Computed values

Compound  Space group  Case  measured  Functional  Remark  Result
CoNi₃Si₈  Pm-3m  -  -  DFT-PBE  -  cell length a 5.405 Å
GaSn15Ge16  I-43m  -  -  DFT-PBEsol  -  cell length a 12.17 Å
FeSi-type RuSi  P213  -  a = 4.703 Å (FeSi type), density 8.3 g/cm³ (cubic, T^4)  DFT-PBE  -  cell length a 4.734 Å; density 8.085 g/cm³; mean nearest-neighbor separation 2.392 Å; separation of the closest pair of atoms 2.392 Å
MnFePtNi₅  Pmm2  -  -  DFT-PBE  -  cell length a 3.643 Å; lattice parameter b 7.215 Å; c 7.281 Å
α-Zr  P6₃/mmc  substitutional Na atom, 1 in 36  -  DFT (r2SCAN)  -  cell length a 3.247 Å; c 5.153 Å; average distance from the impurity site to the 12 nearest atoms 3.238 Å; lattice volume change on a per-atom basis 0.128 %
SnSi₅  P2₁/m  -  -  DFT (r2SCAN)  -  cell length a 5.624 Å; lattice parameter b 3.970 Å; c 11.94 Å
6H-ZnS  P6₃mc  P substitutional on S (site 3 of 3), 5.56% P  -  DFT (r2SCAN)  -  cell length a 3.801 Å; c 18.77 Å; average distance from the impurity site to the 4 nearest atoms 2.306 Å; lattice volume change on a per-atom basis 0.060 %
ordered Hf₀.₅Zr₀.₅O₂  I4₁/a  -  -  DFT-PBEsol  -  cell length a 5.056 Å; c 10.32 Å
AgAl₃  C2/m  -  -  DFT-PBEsol  -  cell length a 18.51 Å; lattice parameter b 2.923 Å; c 4.837 Å; density 4.826 g/cm³; mean nearest-neighbor separation 2.747 Å; lattice parameter β (conventional cell) 96.69 °
Ga₃PAs₂  P3m1  -  -  DFT-PBEsol  -  cell length a 3.948 Å; c 9.671 Å; density 4.960 g/cm³; mean nearest-neighbor separation 2.399 Å; mean bond length at the Ga site for 4-fold coordination 2.418 Å
CdSnP₂  R3m  In substitutional on Cd, 1 in 7  -  DFT-PBEsol  -  cell length a 4.190 Å; c 20.12 Å; average distance from the impurity site to the 4 nearest atoms 2.537 Å; lattice volume change on a per-atom basis 0.680 %
Mg₂Pb  -  (110)-oriented film, about 10 Å thick  -  DFT-PBE  -  cell length a 4.890 Å; lattice parameter b 6.915 Å; mean nearest-neighbor separation 2.957 Å; thickness d from the bottommost to the topmost atom 7.823 Å
InBAl₂N₄  Pm  -  -  DFT-PBEsol  -  cell length a 5.007 Å; lattice parameter b 3.095 Å; c 5.380 Å; density 4.694 g/cm³; mean nearest-neighbor separation 1.754 Å; mean bond length at the B site for 4-fold coordination 1.720 Å
La₃VO₆  P-62m  -  -  DFT (r2SCAN)  -  cell length a 7.217 Å; c 4.462 Å; density 4.650 g/cm³; mean nearest-neighbor separation 2.137 Å; mean bond length at the V site for 3-fold coordination 1.867 Å
Hf₅CN₄  I4/m  -  -  DFT-PBE  -  cell length a 7.210 Å; c 4.556 Å; density 13.47 g/cm³; mean nearest-neighbor separation 2.263 Å; separation of the closest pair of atoms 2.256 Å
Ruddlesden–Popper KLaTiO₄  -  -  a = 3.842, c = 13.47 Å (298 K, X-ray powder diffraction)  DFT-PBEsol  -  cell length a 3.822 Å; c 13.41 Å; density 4.915 g/cm³; mean nearest-neighbor separation 2.112 Å; separation of the closest pair of atoms 1.748 Å
PtCuAl₃  P-3m1  Pb substitutional on Al (next to 6 Al, 1 Cu and 4 Pt), 1 in 18  -  DFT-PBE  -  cell length a 4.273 Å; c 10.26 Å; average distance from the impurity site to the 11 nearest atoms 2.935 Å; lattice volume change on a per-atom basis 2.790 %
C15b Laves phase CaMgNi₄  -  Cd substitutional on Mg, 1 in 4  -  DFT-PBEsol  -  cell length a 6.912 Å; average distance from the impurity site to the 16 nearest atoms 2.898 Å; lattice volume change on a per-atom basis 0.243 %
GaAl3O6  R3  Zn substituting for Al (site 1 of 3), 1 in 12  -  DFT-PBEsol  -  cell length a 4.853 Å; c 13.19 Å; average distance from the impurity site to the 6 nearest atoms 2.047 Å; lattice volume change on a per-atom basis 1.339 %
Ga₃Al₂P₃As₂  Cm  Hg substitutional on Ga (next to 3 As and 1 P), 11.1% Hg  -  DFT-PBE  -  cell length a 13.21 Å; lattice parameter b 3.938 Å; c 9.782 Å; average distance from the impurity site to the 4 nearest atoms 2.602 Å; lattice volume change on a per-atom basis 1.294 %
TeS₃  Im-3m  I substitutional on Te, 1 in 8  -  DFT-PBE  -  cell length a 5.541 Å; average distance from the impurity site to the 6 nearest atoms 2.964 Å; lattice volume change on a per-atom basis 1.755 %
MnSbSe₂I  C2/m  -  a = 13.319, b = 4.036, c = 10.105 Å (153 K, X-ray diffraction, on the paper's own axes)  DFT (r2SCAN)  -  cell length a 13.47 Å; lattice parameter b 4.044 Å; c 10.26 Å; lattice parameter β (conventional cell) 91.73 °
FeSe  P4/nmm  -  a = 3.765, c = 5.518 Å (tetragonal), density 6.7 g/cm³ (300 K)  rev-vdW-DF2  doubtful  cell length a 3.642 Å; c 5.466 Å; density 6.173 g/cm³; mean nearest-neighbor separation 2.300 Å; average layer-to-layer distance 5.466 Å
In₂CS  R3m  Hg substitutional on In (3-fold site), 25% Hg  -  DFT-PBEsol  -  cell length a 3.783 Å; c 20.23 Å; average distance from the impurity site to the 3 nearest atoms 2.219 Å; lattice volume change on a per-atom basis 1.425 %